We ran HSE on cubic Hf3SiO8(110) (space group P-43m) (top layer HfSiO4, then 2 O, from the bulk band edges) and found that its electron affinity χ is 1.81 eV.
When the (10-10) surface of BaCu2SnS4 (space group P3121) (ending in S over Sn, S and Cu, from the bulk band edges) is calculated with HSE, the electron affinity χ is 3.44 eV. When BaCu2SnS4 (P3121) is measured, the electron affinity is 3.28 eV (film, UPS and inverse photoemission).
We ran HSE on tetragonal In2Ba4Te2S5(101) (space group P4/mbm) (top layer a half-occupied layer of S, then S and BaInS, from the bulk band edges) and found that its electron affinity χ is 2.67 eV.
We ran HSE on the (101) surface of BaMg2Bi2 (space group I4/mmm) (ending in half a plane of Ba over Mg, from the bulk band edges) and found that its electron affinity χ is 2.12 eV.